Calculated properties

HfMoGe [#62], +1% biaxial strain in the (010) plane / BLYP / atomic volume: 18.2 Å^3/atom
Sn$_{3}$Ge$_{2}$Si$_{3}$ [#156], at 0.5 GPa / DFT-HSE06 / atomic volume: 25.8 Å^3/atom
Ti$_{2}$Se$_{3}$ [#167], +1% biaxial strain in the (0001) plane / DFT-r2SCAN / atomic volume: 21.0 Å^3/atom
Y2In2GaN5 [R-3m], -0.75% biaxial strain in the (10-10) plane / r²SCANh / atomic volume: 12.5 Å^3/atom
PbSn$_{5}$S$_{6}$ [#12] / SG4 / atomic volume: 23.7 Å^3/atom
FrAgCu2Te2 [C2/m] / r²SCAN+D3(BJ)-ATM / atomic volume: 36.0 Å^3/atom
thortveitite-type In2Ge2O7 [C2/m], +1.5% biaxial strain in the (001) plane / r²SCAN+D3(BJ) / atomic volume: 13.1 Å^3/atom [expt.: unstrained In2Ge2O7 (C2/m): volume = 12.73 Å³/atom (300 K, diffraction)]
Ba2Zn4Bi3P [C222] / DFT-PBEsol / atomic volume: 25.3 Å^3/atom